Simulation summary

Crystal  Symmetry  System  experiment  Method  Computed smallest direct gap [eV]
BaSe3  #113  ε_[100] = +3.6%, uniaxial  unstrained BaSe3 (P-421m): smallest direct gap = 1.7 eV (powder, optical absorption edge)  hybrid DFT (HSE06)  1.834